Computed values

Q: What does PET-MAD-S 1.6 (machine-learned potential) give for Pd2Al (I4/mcm, no. 140)?
A: The volume is 15 Å³/atom.

Task: estimate the HSE12s result for Ta3NbW2Co2 (Pmm2, no. 25) (same cell size and shape as Ta3NbW2Ru2).
Answer: computed band gap 0.0 eV

Task: estimate the HSE12s result for TiNi6Ga (P4/mmm, no. 123) ([100], [001] shear strain component = +5.4%).
Answer: density of states within about 0.2 eV of the Fermi level 0.438 states/eV per atom, energy relative to the unstrained cell 12.68 meV/atom and shear stress 6.827 GPa

Task: estimate the DFT (PBEsol) result for UCo2Ni2Sn (Imm2, no. 44) (biaxially strained by +3.6% in the (100) plane).
Answer: longest distance from Sn to its first shell of neighbours 3.040 Å and strain normal to the (100) plane -3.433 %

Q: What does HSE12 give for Y2SiGe (Amm2, no. 38)?
A: The density of states within about 0.2 eV of the Fermi level is 0.342 states/eV per atom and the mean Fermi velocity is 6.754 10⁵ m/s.

Q: What does DFT (PBEsol) give for In4Al3Sb7 (R3m, no. 160)?
A: The volume is 32 Å³/atom.

Q: What does PET-OMat-S (machine-learned potential) give for AgPdSn (F-43m)?
A: The longitudinal speed of sound in a polycrystal is 3.258 km/s, the transverse speed of sound in a polycrystal is 0.858 km/s and the elastic Debye temperature is 104.9 K.

Q: What does r2SCAN+rVV10 give for RuF2I2 (Cmmm)?
A: The lattice constant a is 7.559 Å, the lattice constant b is 7.743 Å, the lattice constant c is 3.925 Å, the density is 5.679 g/cm³ and the mean distance to the nearest neighbour is 2.210 Å.

Task: estimate the PET-OMat-S (machine-learned potential) result for Sc5Cu4Al (P4/mmm, no. 123) (uniaxial strain ε = +3% along [100]).
Answer: energy relative to the unstrained cell 2.895 meV/atom and uniaxial stress, positive in tension 1.762 GPa

Q: What does GFN1-xTB (tight binding) give for ZrPt8 (I4/mmm, no. 139)?
A: The volume is 18 Å³/atom.

Q: What does PET-MAD-S 1.6 (machine-learned potential) give for NbPd2Au (R-3m, no. 166)?
A: The shear modulus (Hill average) is 17.25 GPa, the Young's modulus (Hill average) is 49.73 GPa, the elastic constant C11 is 168.0 GPa, the elastic constant C12 is 143.7 GPa, the elastic constant C13 is 109.3 GPa and the elastic constant C33 is 216.8 GPa.

Task: estimate the MACE-MPA-0+D3(BJ) (machine-learned potential) result for TiZr3S4Se4 (P3m1) (+1% uniaxial strain along [1-100]).
Answer: volume 23 Å³/atom

Task: estimate the MACE-MPA-0 (machine-learned potential) result for Na2ZnSnSe4 (Fmm2).
Answer: volume 25 Å³/atom

Task: estimate the PET-MAD-S 1.6 (machine-learned potential) result for LiHfRh4Zn2 (P4/mmm, no. 123).
Answer: elastic constant C44 93.42 GPa, Poisson's ratio (Hill average) 0.284, longitudinal speed of sound in a polycrystal 5.102 km/s, transverse speed of sound in a polycrystal 2.801 km/s and elastic Debye temperature 385.5 K

Task: estimate the DFT (PBEsol) result for hexagonal InGaO3.
Answer: volume 12 Å³/atom
In experiments on InGaO3 (P63/mmc), the volume is 11.42 Å³/atom (diffraction).

Task: estimate the vdW-DF-cx result for L12 Pt3Sn.
Answer: density of states within about 0.2 eV of the Fermi level 0.308 states/eV per atom and mean Fermi velocity 3.015 10⁵ m/s

Task: estimate the HSE06 hybrid DFT result for Bi2Si2O7 (Fd-3m, no. 227).
Answer: computed band gap 3.8 eV

Task: estimate the DFT (PBEsol) result for SrAu4Bi4 (I4/m, no. 87).
Answer: volume 26 Å³/atom

Q: What does r2SCAN+rVV10 give for CH8N4O4Te (P-1, no. 2) (biaxially strained by +1% in the (100) plane)?
A: The computed band gap is 3.2 eV.

Task: estimate the r2SCAN meta-GGA result for Sn3Sb2Se6 (P-31m, no. 162).
Answer: lattice constant a 7.065 Å, lattice constant c 7.353 Å, density 5.609 g/cm³, mean distance to the nearest neighbour 2.930 Å, shortest distance from Sb to its first shell of neighbours 2.901 Å and longest distance from Sb to its first shell of neighbours 2.901 Å

Q: What does LAK give for SrTiP2O8 (P-3m1, no. 164)?
A: The formation energy is -3.0 eV/atom.

Q: What does DFT (PBEsol) give for HgVF6 (R-3)?
A: The lattice constant a is 5.206 Å, the lattice constant c is 14.46 Å, the density is 5.363 g/cm³ and the mean distance to the nearest neighbour is 1.907 Å.

Q: What does DFT (PBEsol) give for Be2Cd2Se3Te (C2, no. 5)?
A: The bulk modulus is 60 GPa.

Q: What does r2SCAN meta-GGA give for GaB5N3P3 (Cm)?
A: The lattice constant a is 11.41 Å, the lattice constant b is 2.824 Å, the lattice constant c is 7.534 Å, the density is 3.621 g/cm³, the mean distance to the nearest neighbour is 1.698 Å and the β of the conventional cell is 102.2 °.

Task: estimate the AM05 result for LiAgGa2Sn2Se8 (Imm2, no. 44) (remark: doubtful: it includes the strain energy of another functional's geometry).
Answer: formation energy -0.5 eV/atom

Task: estimate the r2SCAN meta-GGA result for NbTa2W5 (Pm, no. 6).
Answer: formation energy -0.1 eV/atom

Task: estimate the GW (G0W0 from r2SCAN) result for Bi3GaS3Te3 (Pm) (+1.2% biaxial strain in the (001) plane).
Answer: computed smallest direct gap 1.234 eV and median energy of the optical transitions 3.535 eV

Q: What does HSE06@PBE give for W3MoSe6Te2 (Pmm2, no. 25) ([010], [001] shear strain component = +2.25%)?
A: The computed band gap is 1.3 eV.

Task: estimate the r2SCAN+D3(BJ) result for Sr9Cd4Bi9 (Pbam, no. 55).
Answer: computed band gap 0.0 eV

Task: estimate the HSE06 hybrid DFT result for Mg2Zn2S3Te (Pmmm, no. 47).
Answer: computed band gap 0.0 eV

Q: What does r2SCAN meta-GGA give for Ca3SiO5 (I4/mcm, no. 140)?
A: The bulk modulus is 108 GPa.

Q: What does WC give for WMn2Ge (P4/mmm)?
A: The volume is 13 Å³/atom.